Computed values

DFT-PBEsol gives NbTiBa₂O₆ (space group P4/mmm, tetragonal) a DOS within ~0.2 eV of E_F of 0.207 states/eV per atom.

PET-OMAD-S (machine-learned potential) predicts that CdCaAsBr (space group Pmm2, orthorhombic) has a volume of 33.7 Å^3/atom.

DFT-PBE gives TaPb₂ScS₆ (space group Fm3̄m, cubic) a formation energy per atom of -0.80 eV per atom.

DFT-HSE06 predicts that cubic diamond (carbon) (biaxial ε_∥ = -1.5%, (001) plane) has a computed energy gap of 5.13 eV. Measurements on unstrained C (diamond, Fd-3m) find a band gap of 5.48 eV (298 K).

SevenNet-0 (machine-learned potential) predicts that zinc metastannate (space group R32, rhombohedral) has an elastic stiffness c44 of 38.93 GPa, an isotropic Poisson ratio (VRH) of 0.379, a longitudinal sound speed in the polycrystalline material of 5.657 km s⁻¹, a transverse acoustic velocity v_T in polycrystalline form of 2.498 km s⁻¹ and a θ_D from elastic constants of 367.8 K.

RPBE predicts that Cr2O3 (space group R-3c) (+2.4% shear strain between [11-20] and [1-100]) has a net magnetic moment μ of 0.00 μB per atom.

DFT (LDA) predicts that Cd2Zn3O5 (space group R3m) has a formation energy per atom of -1.48 eV per atom.

DFT-r2SCAN predicts that magnesium germanium nitride (space group P3m1, trigonal) (biaxial ε_∥ = +1.6%, (0001) plane) has a computed minimum direct band gap of 0.416 eV. Measurements on MgGeN2 (Pna21) find a band gap of 4.28 eV (film, optical transmittance).